Measurements on Cu3TaS4 (P-43m) find a highest zone-centre phonon of 413 cm⁻¹ (nanostructure, Raman). sulvanite-type copper tantalum sulfide was studied in PBEsol (remark: without LO-TO splitting), where its top zone-centre optical mode equals 416 cm-1. A 2D sheet of SnSe (tin selenide) (on the lattice of GeSe) was studied in PET-OMat-S (machine-learned potential) (remark: without LO-TO splitting), where its top zone-centre optical mode equals 180 cm-1. In the lab, HfO2 (P21/c) shows a highest zone-centre phonon of 773 cm⁻¹ (Raman scattering). HfO2 [Pbca] was studied in PBE (remark: without LO-TO splitting), where its top zone-centre optical mode equals 767 cm-1. Within LDA, SrPd2As2 [I4/mmm] (at 4 GPa) (remark: without LO-TO splitting) is found to have a top zone-centre optical mode of 249 cm-1.